Calculated properties

With GGA-PBE, we obtain for ordered Sn0.25Si0.25Ge0.5 in Cm, No. 8 a Hill-averaged shear modulus G_H of 39.56 GPa, an E_VRH of 96.30 GPa, a Poisson's ratio (Hill) of 0.217, a theoretical Vickers hardness (H_v, empirical model) of 5.974 GPa, a polycrystalline longitudinal elastic wave velocity v_l of 4.810 km/s and a shear sound speed (polycrystalline) of 2.891 km/s.
Calculations on zinc-blende GaN with GGA-PBEsol yield a Hill-averaged shear modulus G_H of 106.4 GPa, an E_VRH of 268.5 GPa, a C11 of 270.1 GPa, a C12 of 146.8 GPa and a C44 of 153.3 GPa. Measurements on it find a C11 of 285 GPa (4.7 K, picosecond acoustics). Measurements on GaN (F-43m) find a Young's modulus of 293 GPa (film, Berkovich nanoindentation), a C12 of 149 GPa (film, 515 nm, 295 K, surface Brillouin scattering) and a C44 of 157.7 GPa (film, 515 nm, 295 K, surface Brillouin scattering). Measurements on GaN (P63mc) find a shear modulus of 118 GPa.
Calculations on K2PbPCl in Cmmm, No. 65 with SevenNet-l3i5 (machine-learned potential) (remark: doubtful: it relaxed to a cell whose proportions differ from the given one's by over 8%) yield a Hill-averaged shear modulus G_H of 8.72 GPa, an E_VRH of 23.23 GPa, a Poisson's ratio (Hill) of 0.332, a polycrystalline longitudinal elastic wave velocity v_l of 3.216 km/s, a shear sound speed (polycrystalline) of 1.613 km/s and a Debye temperature (elastic) of 164.9 K.
Calculations on Hf3ZrNbC3N2 in Imm2, No. 44 with PET-MAD-S 1.6 (machine-learned potential) yield a Hill-averaged shear modulus G_H of 160.4 GPa, an E_VRH of 389.5 GPa, a maximum phonon frequency at Γ (simulation cell) of 616.5 cm-1, an energy relative to the composition-weighted average of Hf4NbC3N2 and Zr4NbC3N2 in their Imm2 forms of -0.388 meV per atom, a Poisson's ratio (Hill) of 0.214 and a polycrystalline longitudinal elastic wave velocity v_l of 6.390 km/s.
With CHGNet 0.3.0 (machine-learned potential), we obtain for La2NiSnO6 in P2_1/c, No. 14 a Hill-averaged shear modulus G_H of 42.64 GPa, an E_VRH of 113.9 GPa, a Poisson's ratio (Hill) of 0.335, a polycrystalline longitudinal elastic wave velocity v_l of 5.001 km/s, a shear sound speed (polycrystalline) of 2.489 km/s and a Debye temperature (elastic) of 351.0 K.
With PET-OMAD-S (machine-learned potential), we obtain for Pd2Pt2Cd8Mg3Zn in Fmm2, No. 42 a Hill-averaged shear modulus G_H of 35.00 GPa, an E_VRH of 93.80 GPa, a maximum phonon frequency at Γ (simulation cell) of 299.4 cm-1 and an energy relative to the composition-weighted average of PdPtCd4Zn2 and PdPtCd4Mg2 in their Pmm2 forms of -3.747 meV per atom.
Calculations on GeC3Si4O16 in C2, No. 5 with MACE-MPA-0 (machine-learned potential) yield a Hill-averaged shear modulus G_H of 51.29 GPa, an E_VRH of 108.2 GPa, a maximum phonon frequency at Γ (simulation cell) of 1153 cm-1 and an energy relative to the composition-weighted average of GeSiO4 and CSiO4 in their C2221 forms of 28.43 meV per atom.
Calculations on NaLaZrTiO6 in P2/m with GGA-PBE yield a Hill-averaged shear modulus G_H of 94.35 GPa, an E_VRH of 235.5 GPa and a maximum phonon frequency at Γ (simulation cell) of 765.1 cm-1.
With PET-OMat-S (machine-learned potential), we obtain for Zn2Ge2AsP3 in C2 a Hill-averaged shear modulus G_H of 46.23 GPa, an E_VRH of 113.4 GPa, a maximum phonon frequency at Γ (simulation cell) of 365.1 cm-1, an energy relative to the composition-weighted average of ZnGeAs2 and ZnGeP2 in their I-42d forms of 4.774 meV per atom, a Poisson's ratio (Hill) of 0.227 and a polycrystalline longitudinal elastic wave velocity v_l of 5.486 km/s.
Calculations on VCo2NiSi2 in P2_1/m, No. 11 with MACE-MPA-0 (machine-learned potential) yield a Hill-averaged shear modulus G_H of 72.79 GPa, an E_VRH of 194.2 GPa, a Poisson's ratio (Hill) of 0.334, a polycrystalline longitudinal elastic wave velocity v_l of 6.544 km/s, a shear sound speed (polycrystalline) of 3.266 km/s and a Debye temperature (elastic) of 483.2 K.
Calculations on GaSb-I with vdW-DF-cx (remark: doubtful) yield a Hill-averaged shear modulus G_H of 26.88 GPa, an E_VRH of 68.20 GPa, a C11 of 74.71 GPa, a C12 of 36.34 GPa, a C44 of 33.69 GPa and a Poisson's ratio (Hill) of 0.269. When it is measured, the shear modulus is 34.2 GPa (isotropic average of measured elastic constants), the Young's modulus is 85 GPa (polycrystal, 298 K), the C11 is 90.89 GPa (zinc blende), the C12 is 40.26 GPa (zincblende, 298 K), the C44 is 43.16 GPa (298 K, ultrasonic wave velocities) and the Poisson's ratio is 0.248 (isotropic average of measured elastic constants).
With GFN1-xTB (tight binding), we obtain for ordered AlP0.25As0.75 in Amm2, No. 38 a Hill-averaged shear modulus G_H of 30.39 GPa, an E_VRH of 79.45 GPa, a maximum phonon frequency at Γ (simulation cell) of 392.6 cm-1, a Poisson's ratio (Hill) of 0.307, a theoretical Vickers hardness (H_v, empirical model) of 4.589 GPa and a polycrystalline longitudinal elastic wave velocity v_l of 5.580 km/s.
With rigid-ion Morse (force field), we obtain for SnGe2O6 in C2 a Hill-averaged shear modulus G_H of 13.39 GPa, an E_VRH of 26.50 GPa, a maximum phonon frequency at Γ (simulation cell) of 1012 cm-1, a Poisson's ratio (Hill) of -0.010, a polycrystalline longitudinal elastic wave velocity v_l of 2.696 km/s and a shear sound speed (polycrystalline) of 1.916 km/s.
With PET-OMAD-S (machine-learned potential), we obtain for MgPb7S8 in P2/m, No. 10 a Hill-averaged shear modulus G_H of 26.54 GPa, an E_VRH of 68.38 GPa and a Poisson's ratio (Hill) of 0.288.
With PET-OMAD-S (machine-learned potential), we obtain for AgLiS in F-43m, No. 216 a Hill-averaged shear modulus G_H of 17.94 GPa, an E_VRH of 48.57 GPa, a C11 of 77.40 GPa, a C12 of 44.15 GPa, a C44 of 18.87 GPa and a Poisson's ratio (Hill) of 0.353.
With PET-OMAD-S (machine-learned potential), we obtain for Sn2SiGe3 in Cm, No. 8 a Hill-averaged shear modulus G_H of 28.53 GPa, an E_VRH of 73.28 GPa, a maximum phonon frequency at Γ (simulation cell) of 360.8 cm-1 and an energy relative to the composition-weighted average of SnSi2 and SnGe2 in their C2/m forms of 4.713 meV per atom.